Calculated properties

Ge1 P1 Zr3 (#1), ordered, space group Cm, 38% unlike pairs by DFT (r2SCAN) -> calculated band gap 0.00 eV
Ga3 In2 P2 Sb3 (#119) by hybrid DFT (HSE06) -> calculated band gap 0.34 eV
ordered MgAs0.5P3.5 (#1), -3% [001] uniaxial strain by B3LYP -> calculated band gap 1.55 eV
Pt3Al (Pm-3m), -1% biaxial strain in the (111) plane by HSEsol -> calculated band gap 0.00 eV
ordered Ni3Si0.5Ge0.5 (#123), +2% [100] uniaxial strain by hybrid DFT (HSE06) -> calculated band gap 0.00 eV
Ba1 Co1 Ge2 Pb1 (#107), in the unit cell of BaPbRhGe2 by DFT (LDA) -> calculated band gap 0.00 eV
ordered InAs0.5Sb0.5 (#39) by WC -> calculated band gap 0.00 eV; vs measured: InAs0.5Sb0.5 (alloy, zinc blende, F-43m): band gap 0.11 eV (film, 5 K, magneto-infrared transmission)
Ga1 In5 P6 (#156), under biaxial strain of +2% in the (0001) plane, other dimensions fixed by HSE06@PBE -> calculated band gap 0.96 eV
K1 La1 Se1 Te1 (#160), in the unit cell of LaTlSeTe by WC -> calculated band gap 1.69 eV
LiVPtHg (F-43m) by DFT (LDA) -> calculated band gap 0.40 eV
ordered MnP0.25As0.75 (#6), +2.4% [001] uniaxial strain by DFT (r2SCAN) -> calculated band gap 0.00 eV
Ni3 V1 (#194) by LAK -> calculated band gap 0.00 eV
Ni6 Si1 V1 (#123) by DFT (r2SCAN) -> calculated band gap 0.00 eV
S3 Se1 V1 W1 (#156) by HISS -> calculated band gap 0.00 eV
Mg4 Pb1 S1 Se4 (#160), in the unit cell of PbCd4SSe4 by hybrid DFT (HSE06) -> calculated band gap 1.99 eV
CuInSb (I4mm) by HSE03 -> calculated band gap 0.00 eV
N6 Si1 W5 (#156) by HISS+SOC -> calculated band gap 0.00 eV
Ge1 O4 Ti1 (#65), in the unit cell of ZrGeO4 by DFT (LDA) -> calculated band gap 0.87 eV
AlGaTeSSe (Pc), +3.38% shear strain between [100] and [010] by TASK -> calculated band gap 2.77 eV
In1 Pd6 V1 (#123) by optB88-vdW -> calculated band gap 0.00 eV
C7H8N2O2 (Cc) by r2SCAN+D3(BJ) -> calculated band gap 2.06 eV; vs measured: optical gap 2.49 eV (powder, diffuse reflectance)
Al2 Mg1 Se2 Te2 (#5) by DFT (r2SCAN) -> calculated band gap 2.42 eV
Cl6 Cu2 In1 Tl1 (#148), -2.25% [11-20] uniaxial strain by hybrid DFT (HSE06) -> calculated band gap 2.88 eV
C20H12Cl2N4O4 (Cc) by HSE06+D3(BJ) (remark: doubtful: the cell isn't fully relaxed) -> calculated band gap 2.42 eV
Co3 Ge1 O4 (#121) by hybrid DFT (HSE06) -> calculated band gap 0.00 eV
CuCrO2 (P63/mmc), spins up-down-up-down by DD-PBE0 -> calculated band gap 2.60 eV; vs measured: CuCrO2 (R-3m): band gap 3.2 eV
Cl6 Cu1 Li1 Pb2 (#146) by hybrid DFT (HSE06) -> calculated band gap 3.89 eV
Cd3 Ti5 (#65) by DFT (LDA) -> calculated band gap 0.00 eV
Al6 B1 Sb7 (#160) by hybrid DFT (HSE06) (remark: doubtful) -> calculated band gap 0.21 eV
ordered Mo1.5W1.5Si (#155), under biaxial strain of +2% in the (0001) plane, other dimensions fixed by hybrid DFT (HSE06) -> calculated band gap 0.00 eV
Co1 Ga8 La2 (#123) by DFT (r2SCAN) -> calculated band gap 0.00 eV
Ag8Ge (I4/mmm) by HSE12 -> calculated band gap 0.00 eV